Calculated properties

* AuNi₃Sn₂ [P6₃/mmc], -0.75% biaxial strain in the (0001) plane: r2SCAN cell length a 5.062 Å, unit-cell edge length c 8.834 Å, density 10.34 g/cm3, avg. NN distance rNN 2.570 Å, min. Ni–1NN distance 2.531 Å, largest Ni–ligand distance in the first coordination shell 2.648 Å
* La₂O₆W [Pmn2₁], -1.5% biaxial strain in the (001) plane: r2SCAN cell length a 16.33 Å, lattice constant b 8.755 Å, unit-cell edge length c 5.609 Å, density 6.928 g/cm3, avg. NN distance rNN 2.017 Å, min. O–1NN distance 1.772 Å; vs measured: La2O6W (Pmn21): a = 16.555, b = 8.886, c = 5.521 Å (298 K, diffraction, on the paper's own axes)
* HgSSeZn [R3m], +3% biaxial strain in the (0001) plane: PBEsol cell length a 4.154 Å, unit-cell edge length c 19.83 Å, density 6.339 g/cm3, avg. NN distance rNN 2.467 Å, min. Hg–1NN distance 2.527 Å, largest Hg–ligand distance in the first coordination shell 2.624 Å
* CoGeTi [P6̄2m], +0.8% uniaxial strain along [0001]: PBEsol cell length a 6.070 Å, unit-cell edge length c 3.750 Å, density 7.470 g/cm3, avg. NN distance rNN 2.438 Å, min. Co–1NN distance 2.354 Å, largest Co–ligand distance in the first coordination shell 2.957 Å; vs measured: unstrained CoGeTi (Fe2P type, hexagonal, P-62m): a = 6.222, c = 3.727 Å (X-ray diffraction)
* Ru₃Si₂Zn [P4/mmm]: r2SCAN cell length a 2.917 Å, unit-cell edge length c 8.978 Å, density 9.232 g/cm3, avg. NN distance rNN 2.498 Å, min. Zn–1NN distance 2.649 Å, largest Zn–ligand distance in the first coordination shell 2.976 Å
* C₁₄H₁₄N₄O₄ [P1̄], -1.5% biaxial strain in the (001) plane: r²SCAN+D3(BJ) cell length a 4.566 Å, lattice constant b 8.466 Å, unit-cell edge length c 9.046 Å, density 1.540 g/cm3, avg. NN distance rNN 1.135 Å, min. N–1NN distance 1.254 Å
* Ru2CoNiSi4 [Cmmm], +1% biaxial strain in the (010) plane: r2SCAN cell length a 5.786 Å, lattice constant b 7.976 Å, unit-cell edge length c 4.082 Å, density 7.618 g/cm3, avg. NN distance rNN 2.453 Å, min. Ni–1NN distance 2.464 Å
* LaCuO3 [R-3c], +0.5% biaxial strain in the (0001) plane: r2SCAN cell length a 5.524 Å, unit-cell edge length c 13.11 Å, density 7.205 g/cm3, avg. NN distance rNN 2.058 Å, min. Cu–1NN distance 1.955 Å, largest Cu–ligand distance in the first coordination shell 1.955 Å; vs measured: unstrained LaCuO3 (R-3c): a = 5.499, c = 13.217 Å (diffraction)